Computed values

formula	space group	case	method	result	experiment
TaNi	Pm$\bar{3}$m	-	r2SCAN	N(E) within ~0.2 eV of E$_{F}$ 1.340 states/eV per atom; Fermi-surface average of v$_{F}$ 3.382 10⁵ m/s	-
NaMg$_{2}$AlSeS$_{3}$	Cm	+1% (010) biaxial strain	PET-OMat-S (machine-learned potential)	cell volume per atom 24.3 Å^3/atom	-
3R-TaSe$_{2}$	-	-	LDA	cell volume per atom 20.8 Å^3/atom	TaSe2 (P63/mmc): volume 21.67 Å³/atom (diffraction)
TiW$_{2}$Se$_{4}$Te$_{2}$	P3m1	-	r2SCAN+rVV10	cell volume per atom 23.2 Å^3/atom	-